Computed values

At the PBEsol level, PtPdBr6 [R-3] shows a G_Hill of 10.87 GPa, an aggregate Young's modulus Y (VRH) of 29.83 GPa, an elastic modulus C11 of 50.22 GPa, an elastic modulus C12 of 24.07 GPa, an elastic modulus C13 of 34.09 GPa and an elastic modulus C33 of 77.82 GPa.

At the revM11 level, ordered Mg0.5Cd0.5Se [Cm] shows a calculated VBM–CBM gap of 6.92 eV.

At the HSE06 level, ordered Mg0.2Zn0.8Se0.4Te0.6 [I-4m2] (-1.2% [001] uniaxial strain) shows an average transverse strain of 0.434 %.

According to r2SCAN, Rb2AuBr [R-3m] has a calculated VBM–CBM gap of 3.17 eV.

According to HSE06, InZnTi4P2 [P-6m2] has an elastic modulus C33 of 177.7 GPa, an elastic modulus C44 of 82.14 GPa, a Poisson's ratio from the Hill-averaged bulk and shear moduli of 0.258, a v_L (polycrystal) of 6.086 km/s, a transverse sound velocity v_t of the polycrystalline aggregate of 3.474 km/s and a Debye temperature derived from elastic moduli of 445.7 K.

At the PBEsol level, NaAlSe2 [I-42d] shows a static dielectric constant κ of 8.5.

According to r2SCAN, ordered MgInI0.5Br1.5Cl [Fmmm] has an electron band mass of 0.32 mₑ.

At the LDA level, Ir2CuRu [Fm-3m] shows a total magnetic moment per atom of 0.14 Bohr magnetons per atom.

At the r2SCAN level, SnAuPd3Ag [P1] shows a D_calc of 12.40 g/cm³, a mean distance to the closest neighbouring atom of 2.799 Å, an a of 4.872 Å, a unit-cell edge length b of 4.903 Å, a unit cell dimension c of 5.400 Å and an average bond length from Ag to its 12 closest atoms of 2.867 Å.

At the r2SCAN level, InZn2LaMg [I-4m2] shows an electron-phonon resistivity at 300 K of 22.0 μΩ cm.

At the HSE06 level, Al2Ga2N3Sb [Cmm2] shows a min. optical phonon freq. at Γ (imag. as negative) of 102.7 1/cm.

According to revPBE0, SnGeSiO6 [P312] has a mean atomic volume of 9.6 Å3/atom.

According to r²SCAN+D3(BJ), calcium orthovanadate [C2/m] has an E_form of -3.10 eV/atom. When Ca3V2O8 (R3c) is measured, the formation enthalpy is -3782.5 kJ/mol, or -3.0156 eV/atom (298 K).

According to MACE-MPA-0 (machine-learned potential), MgLa2HfO6 [R3] has an elastic modulus C44 of 65.88 GPa, a Poisson's ratio from the Hill-averaged bulk and shear moduli of 0.245, a v_L (polycrystal) of 5.147 km/s, a transverse sound velocity v_t of the polycrystalline aggregate of 2.993 km/s and a Debye temperature derived from elastic moduli of 416.1 K.

According to r2SCAN, Ba2SiTe4 [P21/m] has a mean atomic volume of 38.3 Å3/atom.

According to vdW-DF-cx, 1T-titanium(IV) sulfide has a min. optical phonon freq. at Γ (imag. as negative) of 158.8 1/cm.

At the PBEsol level, ditantalum silicide [I4/mcm] shows a min. optical phonon freq. at Γ (imag. as negative) of 110.0 1/cm.

At the AM05 level, CuCeGe [P63/mmc] ((0001) in-plane biaxial strain of +1.6%) shows a total magnetic moment per atom of 0.28 Bohr magnetons per atom. Measurements on unstrained CuCeGe (P63/mmc) find a saturation moment per atom of 0.4 μB (powder, 4.2 K, magnetization to 35 T extrapolated to zero field).

At the r2SCAN level, PbPdF6 [R-3] (remark: without LO-TO splitting) shows an ω_max(Γ) of 560 1/cm.

At the PET-OMAD-S (machine-learned potential) level, Ba2AuO2F [R-3m] shows a min. optical phonon freq. at Γ (imag. as negative) of 44.43 1/cm.

According to HSE06, fcc zinc (remark: doubtful) has an average electron speed at the Fermi level of 15.07 10⁵ m/s and a ΔE vs. HCP of 41.02 meV atom⁻¹.

According to r²SCAN+rVV10, NiTa5 [C2/m] has a near-Fermi-level density of states (DOS, window half-width ≈ 0.2 eV) of 0.828 states/eV per atom.

At the Stillinger-Weber (force field) level, ordered Hg0.25Zn0.75Se0.75Te0.25 [P3m1] shows an elastic modulus C44 of 20.63 GPa, a Poisson's ratio from the Hill-averaged bulk and shear moduli of 0.336, a v_L (polycrystal) of 3.982 km/s, a transverse sound velocity v_t of the polycrystalline aggregate of 1.981 km/s and a Debye temperature derived from elastic moduli of 225.8 K.

According to HSE06, Nb2Ti [Cmcm] has a mean atomic volume of 17.5 Å3/atom.